When C7H8S in No. 4 (+3.6% (010) biaxial strain) is calculated with HSE06+BSE, the binding energy of the first direct exciton is 1.320 eV and the BSE refractive index at 589 nm is 1.854. When scandium oxychloride (ScOCl) in No. 59 is calculated with vdW-DF-cx (remark: doubtful), the harmonic average of the effective mass of holes over crystal directions is 0.919 m0. When Pt7Ni in No. 225 is calculated with hybrid DFT (HSE06) (remark: doubtful: the run may have ended in a false, metastable or unconverged electronic or spin state), the magnetic moment per atom is 0.53 μ_B/atom. When FeAlGe in No. 107 is calculated with RPA@PBEsol (remark: doubtful: it includes the strain energy of another functional's geometry), the energy difference ΔE with respect to the P4/nmm phase is 70.95 meV atom⁻¹. When Ta2Pt in No. 139 is calculated with vdW-DF-C09, the D(E) averaged from about 0.2 eV below to about 0.2 eV above EF is 0.942 states/eV per atom and the average vF is 3.988 10⁵ m/s. We ran DFT (PBEsol) on Sn7Si2C3 in No. 156 and found that its atomic volume is 20.5 Å³ per atom. We ran DFT (PBEsol) on Ba2HfOS3 in No. 71 and found that its minimum optical phonon frequency ω_min at the Γ point (imaginary modes negative) is -42.00 cm-1, its average high-frequency dielectric constant is 6.194 and its directionally averaged long-wavelength refractive index is 2.489. We ran DFT (r2SCAN) on Fe5Pt4Ni in No. 123 and found that its transverse elastic wave velocity in the polycrystal is 2.507 km/s and its Debye temperature from elastic constants is 351.9 K. We ran DFT (r2SCAN) on ordered Cd0.25Hg0.5Zn0.25S in No. 156 and found that its bulk modulus K is 62 GPa. When MoWCo3 in No. 9 is calculated with DFT (r2SCAN), the D(E) averaged from about 0.2 eV below to about 0.2 eV above EF is 0.882 states/eV per atom. In experiments on C10H3Br2Cl2IN2 (P1), the volume is 16.71 Å³/atom (110 K, diffraction). When C10H3Br2Cl2IN2 in P1 is calculated with SevenNet-0+D3(BJ) (machine-learned potential), the atomic volume is 16.7 Å³ per atom. We ran DFT (r2SCAN) on ordered In0.6Al0.2Ga0.2P0.4As0.6 in No. 6 and found that its harmonic average of the effective mass of holes over crystal directions is 0.151 m0. We ran optB88-vdW on carbon diselenide (CSe2) in No. 60 and found that its atomic volume is 29.2 Å³ per atom. We ran hybrid DFT (HSE06) on ZrVSi in No. 189 (keeping the ZrTiSi lattice) and found that its computed bandgap is 0.00 eV. We ran GW (G0W0 from r²SCAN) on In2GaP2As in No. 8 and found that its computed direct gap Eg,dir is 1.236 eV. We ran hybrid DFT (HSE06) on ordered InO3Br0.5Cl0.5 in No. 160 and found that its computed direct gap Eg,dir is 4.456 eV, its Hill shear modulus is 4.81 GPa, its aggregate Young's modulus Y (VRH) is 12.58 GPa, its C11 is 29.32 GPa, its C12 is 14.31 GPa and its C13 is 6.17 GPa. As measured, unstrained CO2 (Pa-3) has a volume of 14.82 Å³/atom (150 K, diffraction). We ran rVV10 on carbon dioxide-III (+2.25% (010) biaxial strain) and found that its atomic volume is 14.4 Å³ per atom. We ran DFT (PBEsol) on CrCu3 in No. 139 (remark: not the ground state) and found that its D(E) averaged from about 0.2 eV below to about 0.2 eV above EF is 0.440 states/eV per atom, its spin polarization around the Fermi energy is 17.16 % and its highest spin magnetic moment among all atomic sites is 3.225 μ_B. When FeGe2F6 in P-1 is calculated with r²SCAN+rVV10, the longest Fe bond length in the first coordination shell is 2.086 Å. We ran GFN1-xTB (tight binding) on 1T-platinum disulfide (+4.5% shear deformation between [11-20] and [0001]) (remark: doubtful: it relaxed to a cell whose proportions differ from the given one's by over 8%) and found that its energy relative to the unstrained structure is -154.8 meV atom⁻¹ and its tangential stress is 4.957 GPa. When o-Ni4B3 (at a pressure of 6 GPa) is calculated with DFT (PBEsol), the D(E) averaged from about 0.4 eV below to about 0.4 eV above EF is 0.335 states/eV per atom. When β-Mn-type Mo3Al2C (+1.6% uniaxial strain parallel to [111]) is calculated with DFT (r2SCAN) (remark: doubtful: a reported test of magnetic order or of stability may not show what is said of it), the longest Al bond length in the first coordination shell is 2.972 Å. We ran DFT (PBEsol) on UCoGa5 in No. 123 (+1% uniaxial strain parallel to [001]) and found that its D(E) averaged from about 0.2 eV below to about 0.2 eV above EF is 0.671 states/eV per atom, its energy relative to the unstrained structure is 1.005 meV atom⁻¹ and its uniaxial stress σ (positive in tension) is 1.789 GPa. When Ti5Al3 in No. 65 is calculated with DFT (PBEsol), the bulk modulus K is 118 GPa.